First-principles data

formula	space group	case	experiment	theory	remark	result
tetragonal Sn1 Zn1 Zr4	I422	-	-	r2SCAN	-	density of states within about 0.2 eV of the Fermi level 0.995 states/eV per atom; Drude plasma energy (mean over directions) 3.139 eV; Drude plasma energy (in the basal plane) 2.466 eV; Drude plasma energy (along c) 4.171 eV; resistivity times mean free path, ρλ (mean over directions) 16.70 10⁻¹⁶ Ω m²; resistivity times mean free path, ρλ (in the basal plane) 23.57 10⁻¹⁶ Ω m²
tetragonal Mg1 O2 Zn1	P$\bar{4}$m2	-	-	PBEsol	without LO-TO splitting	highest zone-center phonon frequency 607 cm-1
A15 Nb$_3$Au	-	biaxially strained by +1.5% in the (111) plane	unstrained Nb3Au (Pm-3n): volume = 17.56 Å³/atom (diffraction)	r2SCAN+SOC	-	volume 17.9 Å³/atom
monoclinic Al1 N3 Sc1 Y1	C2/m	-	-	PBEsol	-	shear modulus (Hill average) 115.9 GPa; Young's modulus (Hill average) 290.2 GPa; Poisson's ratio (Hill average) 0.252; longitudinal speed of sound in a polycrystal 8.396 km/s; transverse speed of sound in a polycrystal 4.836 km/s; elastic Debye temperature 711.8 K
cubic Ba1 K1 Sb1	F$\bar{4}$3m	-	-	AM05	doubtful	hole mass (harmonic mean over directions) 1.115 m_e
orthorhombic Ge3 Ti2 Zn1	Amm2	(100) biaxial strain, ε$_∥$ = +2%, ε$_⊥$ = 0	-	HSE12s	-	density of states within about 0.2 eV of the Fermi level 0.388 states/eV per atom; energy relative to the unstrained cell 10.04 meV/atom; mean in-plane stress, positive in tension 4.925 GPa
MoPt8	I4/mmm	-	-	HSE06	-	density of states within about 0.2 eV of the Fermi level 0.715 states/eV per atom
La4Ni3O8	I4/mmm	-	-	r2SCAN	-	net magnetic moment 0.13 μB/atom
SrCaOTe	P63mc	-	-	PBEsol	-	mean electron effective mass 0.33 m_e
hcp Sc	-	-	band gap = 0 eV (a metal, no gap)	optB88-vdW	-	calculated band gap 0.00 eV
cubic Ca1 In1 Mg1 Sc1	F$\bar{4}$3m	-	-	SOGGA	without LO-TO splitting	highest zone-center phonon frequency 234 cm-1
cubic Cd1 Cu2 Mg1	Fm$\bar{3}$m	-	-	HSE06	-	volume 15.8 Å³/atom
Cu2MgSiS3Te	Cm	-	-	PET-OMat-S (machine-learned potential)	without LO-TO splitting	highest zone-center phonon frequency 464 cm-1
rhombohedral Cr1 Rb1 S2	R3m	(10$\bar{1}$0) biaxial strain, ε$_∥$ = +2%, ε$_⊥$ = 0	-	PBEsol	without LO-TO splitting	highest zone-center phonon frequency 306 cm-1
tetragonal Ba2 Ga1 O4	I4/mmm	-	-	LDA	-	volume 14.5 Å³/atom
Na2Cd2F4BrCl	I4mm	-	-	vdW-DF3-opt2	-	calculated smallest direct gap 2.669 eV
rhombohedral Cs1 S1 Se1 Y1	R3m	-	-	r2SCAN	-	calculated smallest direct gap 2.954 eV
monoclinic Cu1 Ga1 Te2	Cm	-	-	PET-OMAD-S (machine-learned potential)	-	volume 27.1 Å³/atom
trigonal Fe1 La1 O9 Ru2 Sr2	P$\bar{3}$m1	-	-	PBEsol	doubtful: the cell and its end members may not have kept one structure	energy of mixing from Sr2LaFe3O9 and Sr2LaRu3O9 in the P-3m1 structure -12.76 meV/atom
YTiRuAg	P4mm	on the lattice of YScRuAg	-	HSE06	-	density of states within about 0.2 eV of the Fermi level 0.657 states/eV per atom; mean Fermi velocity 3.348 10⁵ m/s
trigonal BaSi$_2$	P$\bar{3}$m1	biaxially strained by -0.75% in the (10$\bar{1}$0) plane	-	HSE06	-	density of states within about 0.2 eV of the Fermi level 0.211 states/eV per atom; mean Fermi velocity 6.105 10⁵ m/s; energy relative to the unstrained cell 1.068 meV/atom; mean in-plane stress, positive in tension -0.882 GPa
LiAlI4	I-4	-1.5% biaxial strain in the (100) plane	-	PBEsol	-	energy relative to the unstrained cell 0.731 meV/atom; mean in-plane stress, positive in tension -0.206 GPa
rhombohedral O3 Pb1 Sn1	R$\bar{3}$c	-	-	MACE-MPA-0 (machine-learned potential)	-	formation energy -1.54 eV/atom
Ru2Si	Fm-3m	at 12 GPa	-	optB88-vdW	-	volume 14.2 Å³/atom